DFT results

compound; symmetry; case; functional; remark; theoretical minimum vertical band gap [eV]; experimental value
YbB6 (ytterbium hexaboride); Pm-3m, no. 221; -; hybrid DFT (HSE06); 4f levels left out; 0.186; band gap = 0.32 eV (cubic hexaboride (CsCl-type arrangement), single crystal, 30 K, ARPES with K-dosing and non-parabolic dispersion fits)
Rb2CdSbH; P21/m, no. 11; (010)-oriented surface, 4.7 Å thick; HISS+SOC; -; 1.782; -
SrGeF6; R-3m; (11-20) surface, 10.7 Å film; HSEsol; -; 8.163; -
Sn2PtS6; C2/m, no. 12; -; mBEEF; -; 1.910; -
Cs2OsO2Cl4; I4/mmm; (100) surface, 14.4 Å film; DFT (PBEsol); -; 1.365; -
AlHfNbO6; P42nm; (100) surface, 9.3 Å film; HISS+SOC; -; 5.073; -
Ga6Te4SeS; Cm; -; rVV10; -; 0.499; -
Mg3N2; R-3c; -; hybrid DFT (HSE06); -; 2.344; Mg3N2 (anti-bixbyite, Ia-3): band gap = 2.8 eV
AgBSe2; -; (110) slab, ~8 Å thick, indexed on the ordered crystal's axes, outermost Se replaced by Te; sX-LDA; -; 1.924; -
CuPt-ordered GaP0.5As0.5; -; (11-20)-oriented surface, 7.8 Å thick; DFT-LDA; -; 1.570; GaP0.5As0.5 (alloy, F-43m): smallest direct gap = 2.04 eV (polycrystal, 1e+17 carriers per cm³, 300 K, electroreflectance)
ordered PtS1.5Se0.5; P2/m, no. 10; -; rMS-RPBEl; -; 0.814; -
LiMgInO3; Imm2, no. 44; (010)-oriented surface, 4.3 Å thick; HSEsol; -; 3.469; -
BaMgS2; Pnma, no. 62; (001)-oriented surface, 13.8 Å thick; DFT (PBEsol); -; 2.158; -
baryte (barium sulfate); -; (001)-oriented surface, 3.6 Å thick; vdW-DF3-opt2; -; 4.079; -
LaSF (lanthanum fluorosulfide); P-6m2, no. 187; (11-20)-oriented surface, 12.3 Å thick; DFT (r2SCAN); -; 2.274; bulk LaSF (tetragonal, PbFCl type, P4/nmm): optical gap = 3.0 eV (diffuse reflectance)
RbCaSb; P4/nmm; (100) surface, 16.0 Å film; hybrid DFT (HSE06); -; 1.775; -
Li3ClI2; Imm2, no. 44; (100)-oriented surface, 8.6 Å thick; HSE12s; -; 5.500; -
LuSeO3F; P21/m, no. 11; (010)-oriented surface, 13.8 Å thick; HISS; -; 6.126; -
Sr2BiI; -; (11-20) slab, ~10 Å thick, indexed on the ordered crystal's axes, outermost Bi replaced by Sb; hybrid DFT (HSE06); -; 1.486; -
BaWN3; C2/m, no. 12; (010)-oriented surface, 5.8 Å thick; hybrid DFT (HSE06); -; 1.633; -
BeCdO2; I-42d, no. 122; -; hybrid DFT (HSE06); -; 3.029; -
Ga4NP2As; Cm, no. 8; (010)-oriented surface, 9.3 Å thick; hybrid DFT (HSE06); -; 1.914; -
NaHS (sodium hydrogen sulfide); R3m, no. 160; (11-20)-oriented surface, 19.9 Å thick; hybrid DFT (HSE06); -; 4.234; -
SrS2O6 (strontium dithionate); R3, no. 146; -; N12-SX; -; 7.652; -